Q: What does a calculation of Ce³⁺'s light (r2SCAN+U ΔSCF and a learned potential's force constants) give for Sr3Ga3SbSi2O14 (P321)?
A: The width of each of the two Ce³⁺ emission bands at 300 K is 249 meV.

Task: estimate the a calculation of Ce³⁺'s light (r2SCAN+U ΔSCF and a learned potential's force constants) result for BaGa2Se4 (Cccm).
Answer: width of each of the two Ce³⁺ emission bands at 300 K 129 meV

Task: estimate the a calculation of Ce³⁺'s light (PBEsol ΔSCF and a learned potential's force constants) result for the potassium calcium iodide KCaI$_{3}$ (Cmcm, No. 63).
Answer: width of each of the two Ce³⁺ emission bands at 300 K 155 meV

Task: estimate the a calculation of Ce³⁺'s light (PBEsol ΔSCF and a learned potential's force constants) result for Ca3Ag2Cl8 (C2/m).
Answer: width of each of the two Ce³⁺ emission bands at 300 K 192 meV

Q: What does a calculation of Ce³⁺'s light (r2SCAN+U ΔSCF and a learned potential's force constants) give for the calcium hafnium oxide Ca$_{6}$HfO$_{8}$ (Fm-3m, No. 225)?
A: The width of each of the two Ce³⁺ emission bands at 300 K is 228 meV.

Q: What does a calculation of Ce³⁺'s light (r2SCAN+U ΔSCF and a learned potential's force constants) give for the lanthanum lutetium oxide LaLuO$_{3}$ (Pnma, No. 62)?
A: The width of each of the two Ce³⁺ emission bands at 300 K is 304 meV.

Q: What does a calculation of Ce³⁺'s light (r2SCAN+U ΔSCF and a learned potential's force constants) give for Ca$_{4}$MgAl$_{2}$Si$_{3}$O$_{14}$ (P1, No. 1) (site: Ca1)?
A: The width of each of the two Ce³⁺ emission bands at 300 K is 254 meV.